Simulation summary

- AlGa3O6 (R-3, #148): DFT (LDA) mean atomic volume 9.2 Å^3/atom
- hcp Ru (P63/mmc), +3% biaxial strain in the (10-10) plane: PET-OMAD-S (machine-learned potential) mean atomic volume 13.9 Å^3/atom [experiment: unstrained Ru (P63/mmc): volume 13.55 Å³/atom (diffraction)]